[r2SCAN] La2Au (space group No. 62), (2 1 0) slab: surface energy = 0.87 J/m²
[r2SCAN] Sr8Pa3IrF44 (space group No. 1), spin-paired calculation: formation energy = -3.29 eV per atom
[r2SCAN+rVV10] ordered GaPTe0.125Se3.875 (space group No. 1), (1 -1 1) slab: surface energy = 0.18 J/m²
[PBEsol] V3S4 (space group No. 176): magnetic moment = 0.00 μB per atom
[r2SCAN] Ca2HoTaO6 (space group No. 14): bulk modulus = 157 GPa
[r2SCAN, against HSE06's band edges] Cd2SnSiP4 (space group I-4), B on Sn's site: defect's donor level, below the conduction-band bottom = 1.62 eV, defect's acceptor level, above the valence-band top = 0.34 eV, defect's deepest level, from the nearer band edge = 0.34 eV
[r2SCAN] Zn2SiO4 (space group Pbca), interstitial Al: change of the cell's net moment with one Al atom added = 0.00 μB
[HSE06] Mg6TiO8 (space group No. 225): computed band gap = 5.55 eV
[r2SCAN] Li15CuTa16O48 (space group No. 2), (1 0 -1) slab (remark: may be polar): surface energy = 0.98 J/m²
[r2SCAN] Rh7Pt3 (space group No. 12), neutral Pt vacancy, Pt-rich limit: formation energy = 1.60 eV
[r2SCAN] L12 MnPt3 (space group Pm-3m), neutral Pt vacancy: change of the net moment by a vacancy = -0.82 μB
[r2SCAN+rVV10] Sc2SnSb (space group No. 63): density = 5.63 g/cm³, energy above competing phases = 27 meV/atom, cohesive energy = 4.58 eV/atom, states at Fermi level = 0.37 per eV per atom
[r2SCAN] Ti5Nb3 (space group No. 25), (0 0 1) slab: adsorption energy of Cl by r2SCAN = -2.967 eV
[r2SCAN] HfIrGe (space group No. 62), (1 0 0) slab: surface energy = 1.99 J/m²
[r2SCAN+U] Sc2GaVO6 (space group No. 73): volume = 11.0 Å³ per atom
[r2SCAN] YHfN2 (space group No. 166), neutral N vacancy: energy of a vacancy of the most electronegative element = 4.43 eV, change of the net moment by a vacancy = 0.00 μB
[r2SCAN+rVV10] Ca9Sn3O2 (space group No. 164): bulk modulus = 50 GPa
[r2SCAN+U] La11V4O26 (space group No. 2): shear modulus = 41 GPa, Young's modulus = 106 GPa
[HSE06] Mg7V9O16 (space group No. 2): magnetic moment = 0.09 μB per atom
[r2SCAN] Au3Zn (space group Cmce): volume = 16.6 Å³ per atom; vs expt.: volume 16.26 Å³/atom (diffraction)
[r2SCAN] olivine-type NaHoGeO4: mean linear thermal expansion at 300 K in the full quasi-harmonic approximation by r2SCAN = 8.8 10⁻⁶/K, share of the positive part of the expansion at 300 K that modes with a negative Grüneisen parameter cancel, by r2SCAN = 3 %
[r2SCAN] Ta2Si (space group No. 70), (1 1 2) slab: surface energy = 2.86 J/m²
[DD-RSH-CAM] InSnCl3 (space group No. 148): computed band gap by DD-RSH-CAM = 4.09 eV
[r2SCAN+rVV10] Mg (space group No. 225): density = 1.78 g/cm³, energy above competing phases = 19 meV/atom, cohesive energy = 1.80 eV/atom, states at Fermi level = 0.43 per eV per atom; vs expt.: Mg (HCP, P63/mmc): density 1.74 g/cm³ (298 K); Mg (P63/mmc): cohesive energy 1.56 eV per atom (sublimation enthalpy)